At the r2SCAN level, RuIrO4 in P-421m, tetragonal (+3% biaxial strain in the (110) plane) (remark: doubtful) shows an energy relative to the unstrained structure of 38.71 meV per atom.
At the PBE level, Cs4BiTaCl12 in R-3m, rhombohedral (+1% biaxial strain in the (0001) plane) shows a harmonic average of the effective mass of holes over crystal directions of 3.547 m0, an energy relative to the unstrained structure of 0.247 meV per atom and a mean biaxial stress (tension positive) of 0.104 GPa.
According to PET-OMat-S (machine-learned potential), Hg5S2Se2Te in I-4m2, tetragonal (Imm2 order with 57% unlike pairs) has a total energy with respect to the Imm2 configuration with 29% unlike-atom pairs of -0.284 meV per atom.
According to PBEsol, Ca5As3H in P63/mcm, hexagonal has a mean atomic volume of 22.1 Å³ per atom.
According to rev-vdW-DF2, HfPtS4 in P2/m, monoclinic has a mean atomic volume of 20.4 Å³ per atom.
According to LDA, CoNi2Sn6 in I4/mmm, tetragonal (-1.6% biaxial strain in the (001) plane) has a mean atomic volume of 18.9 Å³ per atom.
At the GW (G0W0 from PBE) level, ordered CsBr0.5I0.5 in P4/mmm, tetragonal (-1.5% biaxial strain in the (001) plane, other dimensions held) shows a calculated minimum direct band gap of 5.874 eV.
According to HSE06, a 2D sheet of ScGe2SbSe5 (+1.5% biaxial strain in its plane) (remark: doubtful) has an IP of 5.24 eV.
At the PBEsol level, ZrSi3C2Ge2 in Pmm2, orthorhombic shows an E_form of 0.14 eV atom⁻¹.
At the HSE06@PBE level, Sn3SiGe5C9 in P31m, trigonal shows a calculated band gap of 1.98 eV.
At the PBE+D3 level, Mg in Im-3m shows a mean atomic volume of 23.0 Å³ per atom. As measured, Mg (P63/mmc) has a volume of 23.24 Å³/atom (diffraction).
According to PBEsol+D3(BJ), matlockite-type BaFI in P4/nmm (+1.6% uniaxial strain along [100]) has a calculated minimum direct band gap of 3.770 eV.
According to SevenNet-l3i5 (machine-learned potential), NbZrC2 in P4/nmm has an E_form of -0.70 eV atom⁻¹.
According to LDA, Ge6Sn2Se7Te in Pm, monoclinic has an E_form of -0.23 eV atom⁻¹.
At the PBEsol+D3 level, AlN in P63/mmc, hexagonal (+0.75% uniaxial strain along [11-20]) (remark: doubtful) shows an electron effective mass m* of 0.44 m0.
At the PBE+U level, LiNiHf2F11 in C2/m, monoclinic shows a mean atomic volume of 13.6 Å³ per atom.
At the PBE+U level, cubic PbTiO3 (started as Pmmm) shows a ΔE (vs. P4mm phase) of 33.47 meV per atom.
At the LDA level, wurtzite MgO in P63mc (+1.8% shear strain between [1-100] and [0001]) shows an electron effective mass m* of 0.34 m0.
At the LDA level, BiSb3Se2Te4 in Imm2, orthorhombic (at 1 GPa) shows a density of electronic states g(E) within roughly 0.2 eV on either side of the Fermi level of 0.588 states/eV per atom.
According to GW (G0W0 from PBE), Sc2O2S in I4/mmm, tetragonal (on the lattice of Sc2O2Se) has a calculated band gap of 3.18 eV.
According to vdW-DF, Cs2PtH6 in Fm-3m has an isotropic Poisson ratio (VRH) of 0.325, a longitudinal sound velocity vl (polycrystalline) of 2.287 km s⁻¹, a speed of sound (shear waves, polycrystal) of 1.163 km s⁻¹ and a Debye temperature ΘD from the average sound velocity of 140.6 K.
At the PW91 level, La2Zr2O7 pyrochlore (+1% uniaxial strain along [111]) shows a calculated minimum direct band gap of 3.926 eV.
According to PBEsol, FeCo2NiB4 in Pm, monoclinic (-1% uniaxial strain along [010]) has a mean atomic volume of 7.6 Å³ per atom.
According to r²SCAN+SOC, MoZrN2 in P-6m2, hexagonal has an E_form of -1.00 eV atom⁻¹.